DFT results

Crystal; Space group; Theory; Volume [Å³/atom]; experimental value
orthorhombic CaN4; Cmmm; DFT-r2SCAN; 17.6; -
rhombohedral SrHf2ZrN4; R-3m; DFT-r2SCAN; 12.9; -
beta′-As2Te3; -; r²SCAN+rVV10; 28.6; As2Te3 (C2/m): volume 28.45 Å³/atom (diffraction)
monoclinic Pr3RhTe4; Cc; r²SCAN+rVV10; 28.6; -
tetragonal W3Ge; P4/nmm; DFT-r2SCAN; 15.5; -
trigonal RhCu9Al8; P-3m1; DFT-r2SCAN; 12.8; -
α-HfNI; -; optB86b-vdW; 23.8; -
orthorhombic ZnV2O6; Cmce; DFT-r2SCAN; 11.6; ZnV2O6 (C2): volume 11.07 Å³/atom (diffraction)